{"compound": "rhombohedral SrCdF4", "space_group": "R-3m, rhombohedral", "system": "at a pressure of 12 GPa", "method": "RPBE", "theoretical smallest direct gap [eV]": 5.214}
{"compound": "TaNiSi", "space_group": "F-43m", "method": "DFT (PBEsol)", "elastic constant C44 [GPa]": 80.96, "Poisson's ratio (Hill average)": 0.327, "longitudinal speed of sound in a polycrystal [km/s]": 5.535, "transverse speed of sound in a polycrystal [km/s]": 2.807, "elastic Debye temperature [K]": 382.2}
{"compound": "trigonal TiMoSSe3", "space_group": "P3m1, trigonal", "method": "PBE+D3(BJ)", "formation energy [eV per atom]": -0.9}
{"compound": "Hf2Zr3TiN6", "space_group": "P3m1", "system": "-3.6% biaxial strain in the (0001) plane", "method": "PW91", "density of states within about 0.4 eV of the Fermi level [states/eV per atom]": 0.321}
{"compound": "trigonal CdZnSSe", "space_group": "P3m1, trigonal", "system": "-2.4% isotropic strain within the (0001) plane", "method": "Stillinger-Weber (force field)", "energy relative to the unstrained cell [meV/atom]": 11.59, "mean in-plane stress, positive in tension [GPa]": -3.273}
{"compound": "orthorhombic PdAuSn8", "space_group": "C222, orthorhombic", "system": "-0.8% isotropic strain within the (010) plane", "method": "PET-MAD-S 1.6 (machine-learned potential)", "volume [Å³ per atom]": 25}
{"compound": "V3ReS4Se4", "space_group": "P-6m2", "method": "r2SCAN+rVV10", "density of states within about 0.4 eV of the Fermi level [states/eV per atom]": 0.344, "spin polarisation near the Fermi level [%]": -1.28, "largest spin moment on one atom [μB]": 1.043}
{"compound": "calcite CaCO3", "method": "r2SCAN meta-GGA", "theoretical band gap [eV]": 5.7}
{"compound": "rock-salt LiI", "experimental value": "band gap = 6.1 eV (NaCl structure)", "method": "GW (G0W0 from PBE)", "theoretical band gap [eV]": 6.0}
{"compound": "LaSrBi", "space_group": "Imm2", "method": "PET-MAD-S 1.6 (machine-learned potential)", "shear modulus (Hill average) [GPa]": 23.03, "Young's modulus (Hill average) [GPa]": 57.68, "Poisson's ratio (Hill average)": 0.252, "longitudinal speed of sound in a polycrystal [km/s]": 3.217, "transverse speed of sound in a polycrystal [km/s]": 1.851, "elastic Debye temperature [K]": 185.6}
{"compound": "monoclinic NbOI2", "space_group": "C2, monoclinic", "experimental value": "NbOI2 (C2): optical gap = 1.74 eV (nanostructure, 100 nm, optical absorption)", "method": "PBE0@PBE", "theoretical band gap [eV]": 2.3}
{"compound": "LuYAl2O6", "space_group": "Imm2", "method": "HSE06 hybrid DFT", "theoretical band gap [eV]": 6.2}